Task: estimate the PBE result for the (11-20) surface of w-BN (space group P63mc) (3.8 Å film).
Answer: electron affinity χ 4.03 eV
When BN (cubic, F-43m) is measured, the electron affinity is -0.3 eV.

Q: What does PBE give for the (110) facet of AlAs (8.1 Å film)?
A: The electron affinity χ is 4.20 eV.
In experiments on AlAs (F-43m), the electron affinity is 3.5 eV (approximate value).

Task: estimate the SCAN result for the (11-20) facet of AgCuGa2O4 (space group No. 187) (4.5 Å film).
Answer: electron affinity χ 4.17 eV

Task: estimate the PBE result for a sheet of GeBiSbTe4 (remark: doubtful).
Answer: electron affinity χ 4.74 eV

Q: What does HSE06@PBE give for the (11-20) facet of ordered Ga0.5Al0.5N (space group No. 160) (9.5 Å film)?
A: The electron affinity χ is 3.37 eV.

Q: What does SCAN give for a sheet of Mo3TeSe5 (remark: doubtful)?
A: The electron affinity χ is 4.12 eV.

Q: What does r²SCAN give for the (11-20) facet of B4N2PAs (space group No. 156) (7.4 Å film) (remark: doubtful: the cells may differ in a second way, such as a distortion that only some of them made, so their differences needn't come from the stated change)?
A: The electron affinity χ is 3.79 eV.

Q: What does PBEsol give for the (110) facet of rutile TiO2 (12.9 Å film)?
A: The electron affinity χ is 5.20 eV.
When TiO2 (rutile, P42/mnm) is measured, the electron affinity is 3.9 eV (approximate).

Q: What does PBEsol give for the (110) facet of B1 NaBr (16.7 Å film)?
A: The electron affinity χ is 2.32 eV.
When NaBr (Fm-3m) is measured, the electron affinity is 0.4 eV (experimental parameter quoted from the review by Poole et al.).

Task: estimate the WC result for a sheet of PbBr2.
Answer: electron affinity χ 4.34 eV

Q: What does PBEsol give for the (0001) surface of beta-Si3N4 (space group P63/m) (5.9 Å film)?
A: The electron affinity χ is 3.99 eV.
Experiment gives Si3N4 (amorphous) an electron affinity of 2 eV.

Task: estimate the LDA result for a sheet of Sc2Ge2S5 (space group P-3m1) (1 layer).
Answer: electron affinity χ 5.30 eV